Sr32PbGe7N32 in C2 was studied in r²SCANh, where its atomic volume equals 18.3 A^3/atom.
When CaB2O4 (Pccn) is measured, the volume is 10.35 Å³/atom (diffraction). Within HSE, CaB2O4 in I-4, #82 is found to have an atomic volume of 9.4 A^3/atom.